First-principles data

Within PBEsol, Co5 W1 (space group Cmmm) is found to have a net magnetic moment μ of 0.62 μ_B/atom.

Within r²SCAN, AlB2-type vanadium diboride is found to have an electronic density of states near the Fermi level (within about 0.2 eV) of 0.380 states/eV per atom, an avg. Fermi velocity vF of 5.144 10⁵ m/s, a VRH shear modulus G of 256.3 GPa, a modulus of elasticity (Hill average) of 596.8 GPa, an elastic stiffness constant C11 of 719.0 GPa and an elastic stiffness constant C12 of 122.5 GPa. As measured, VB2 (P6/mmm) has a Young's modulus of 510 GPa.

Within HSE06, potassium hexachlorocadmate (space group R3̄c) (+3% biaxial strain parallel to (0001)) is found to have a volume of 30.9 A^3/atom. Measurements on unstrained K4CdCl6 (R-3c) find a volume of 28.19 Å³/atom (diffraction).

C₆H₆S₆ (space group P2₁/c) (at a pressure of 3 GPa) was studied in r²SCAN (remark: doubtful), where its hole effective mass mh* harmonically averaged over directions equals 3.555 m₀.

Fe4PtAl2 (space group R-3m) (at 2 GPa) was studied in MS-B86bl, where its electronic density of states near the Fermi level (within about 0.2 eV) equals 0.463 states/eV per atom, its spin polarization around the Fermi energy equals -4.29 % and its max. atomic spin moment ms equals 2.371 Bohr magnetons.

Within PBEsol, Sr2PbTiO6 (space group P4mm) is found to have an electron effective mass of 0.30 m₀.

Within PBEsol, tetraindium tritelluride (space group Pnnm) (-4.5% biaxial strain parallel to (100)) is found to have a strain energy Es of 30.35 meV/atom and a mean in-plane normal stress in the tension-positive convention of -3.481 GPa.

Within LDA, Ca2FePbO6 (space group I4/m) (remark: not the ground state; doubtful: it includes the strain energy of another functional's geometry) is found to have a formation energy of -2.16 eV/atom.